Computed values

Formula & Space group & System & Functional & Remark & Result & lab value \\
\hline
ordered Ga$_{0.4}$Al$_{0.6}$P & I-4m2, #119 & under an applied pressure of 6 GPa & r2SCAN meta-GGA & - & cell volume per atom 19.2 Å³ per atom & - \\
Ag$_3$CuIn$_2$Sn$_2$ & Pm, #6 & +0.8% (100) biaxial strain & GGA-PBE & - & unit cell dimension a 5.705 angstrom; lattice parameter b 4.440 angstrom; c 6.803 angstrom; ρ$_{calc}$ 8.233 g/cc; mean nearest-neighbor separation 2.811 angstrom; shortest Sn nearest-neighbour distance 2.769 angstrom & - \\
ordered Sn$_{0.125}$Ge$_{0.125}$Si$_{0.75}$ & P-42m, #111 & under an applied pressure of 1.5 GPa & GGA-PBEsol & - & volumetric strain -1.778 % & - \\
SrAl2HfO6 & R32 & - & HSE06 hybrid DFT & - & calculated direct band gap 5.416 eV & - \\
NaLaZr$_2$O$_6$ & Amm2, #38 & - & GGA-PBEsol & - & calculated bandgap energy 3.38 eV & - \\
SrCaRu$_2$O$_6$ & P4/mmm, #123 & - & revPBE & doubtful & total magnetic moment per atom 0.36 Bohr magnetons per atom & - \\
PbOsPAs & P3m1 & - & GGA-PBEsol & - & density of states within about 0.2 eV of the Fermi energy 0.626 states/eV per atom; mean Fermi velocity ⟨v$_F$⟩ 4.651 10⁵ m/s & - \\
WMo$_2$N$_3$ & P6$_3$/mmc, #194 & - & PET-OMat-S (machine-learned potential) & - & polycrystalline shear modulus in the Voigt-Reuss-Hill approximation 219.2 GPa; Young's modulus (Voigt–Reuss–Hill average) 543.6 GPa; energy difference ΔE with respect to the P-3m1 ordered configuration -0.056 meV atom⁻¹ & - \\
TaWC$_2$ & P4/mmm, #123 & - & SCAN & - & formation enthalpy -0.12 eV per atom & - \\
GeSSe & - & nanosheet, biaxial strain ε$_∥$ = +2% & HSE06 hybrid DFT & - & calculated direct band gap 1.418 eV & - \\
CuMnCl$_4$ & Cmmm, #65 & - & GGA-PBEsol & doubtful & mean nearest-neighbor separation 2.390 angstrom; unit cell dimension a 7.910 angstrom; lattice parameter b 8.495 angstrom; c 3.556 angstrom & - \\
In$_3$Ga$_2$Al$_3$P$_8$ & Cm, #8 & - & r2SCAN meta-GGA & - & hole effective mass (harmonic mean over directions) 0.286 m_e & - \\
ScSbSe$_2$Te & R3m, #160 & - & DFT-LDA & - & elastic modulus C$_{13}$ 19.41 GPa; elastic modulus C$_{33}$ 54.04 GPa; elastic modulus C$_{44}$ 19.87 GPa; Poisson's ratio ν$_H$ in the Hill approximation 0.252 & - \\
Y$_3$Sc$_2$InN$_6$ & Pm, #6 & sheared by +1.8% between the [100] and [010] axes & GGA-PBE & - & electron effective mass m* 0.25 m_e & - \\
TiCo$_2$Al & P4/mmm, #123 & -1.6% axial strain in the [001] direction & GGA-PBEsol & - & lowest optical-branch frequency at the BZ center (negative for an imaginary mode) 201.6 cm-1 & - \\
NiAgCu$_2$ & P2, #3 & - & EAM (force field) & - & lowest optical-branch frequency at the BZ center (negative for an imaginary mode) 22.18 cm-1 & - \\
MgCuPCl & P4/mmm, #123 & - & GGA-PBE & - & calculated bandgap energy 0.00 eV & - \\
Li2NiTa2O7 & Cmcm & - & PBE+U & - & calculated band gap on the k-point mesh, which may exceed the true gap (0 if below 0.1 eV) 2.47 eV & - \\
Si2CN4 & Aea2 & +3.6% biaxial strain in the (001) plane, other dimensions held & GFN1-xTB (tight binding) & - & total energy per atom referenced to zero strain 42.05 meV atom⁻¹; average of the two in-plane principal stresses (tension taken as positive) 12.14 GPa & - \\
tungsten(IV) sulfide (WS$_2$) & P6$_3$/mmc, #194 & +1.5% axial strain in the [1-100] direction & DFT-LDA & doubtful & electron effective mass m* 0.50 m_e & - \\
BiSbO$_2$Se$_2$ & Cmmm, #65 & - & RPBE & - & density of states within about 0.2 eV of the Fermi energy 0.483 states/eV per atom & - \\
copper monoxide (CuO) & P4$_2$/mmc, #131 & -1% axial strain in the [110] direction & r2SCAN meta-GGA & - & cell volume per atom 10.7 Å³ per atom & unstrained CuO (C2/c): volume = 9.85 Å³/atom (diffraction) \\
Cd$_3$H$_4$O$_5$ & P-3m1, #164 & - & DFT-LDA & - & formation enthalpy -1.24 eV per atom & - \\
TaNb4CrN6 & P3m1 & +1.6% uniaxial strain along [11-20] & MS2 & - & density of states within about 0.4 eV of the Fermi energy 0.284 states/eV per atom & - \\
ordered Al$_{0.75}$In$_{0.25}$N & Pm-3m, #221 & - & DFT-LDA & - & K$_0$ 248 GPa & - \\
rock-salt barium monotelluride & Fm-3m, #225 & +1.2% axial strain in the [001] direction & GGA-PBEsol & - & total energy per atom referenced to zero strain 1.273 meV atom⁻¹; σ$_{uniaxial}$ (tensile > 0) 0.850 GPa & - \\
Ba$_2$GeTe$_3$ & P-3m1, #164 & - & HSE06@PBE & - & calculated bandgap energy 1.05 eV & - \\
Mg3ZnO4 & Imm2 & - & GGA-PBE & - & unit cell dimension a 3.514 angstrom; lattice parameter b 8.591 angstrom; c 6.071 angstrom; ρ$_{calc}$ 3.665 g/cc; mean nearest-neighbor separation 2.024 angstrom & - \\
MnFeAgGe & F-43m & - & GGA-PBE & - & calculated bandgap energy 0.00 eV & - \\
VFeNiSi & I-4m2, #119 & under an applied pressure of 16 GPa & GGA-PBE & - & unit cell dimension a 3.996 angstrom; c 5.392 angstrom; ρ$_{calc}$ 7.468 g/cc; mean nearest-neighbor separation 2.410 angstrom & - \\
NiSn$_3$O$_2$F$_{10}$ & C2/m, #12 & - & r2SCAN meta-GGA & - & total magnetic moment per atom 0.12 Bohr magnetons per atom & - \\
GaB$_4$N$_3$P$_2$ & R3m, #160 & - & GFN1-xTB (tight binding) & - & hole effective mass (harmonic mean over directions) 0.394 m_e; polycrystalline shear modulus in the Voigt-Reuss-Hill approximation 113.3 GPa; Young's modulus (Voigt–Reuss–Hill average) 283.8 GPa; elastic modulus C$_{11}$ 314.1 GPa; elastic modulus C$_{12}$ 127.6 GPa & - \\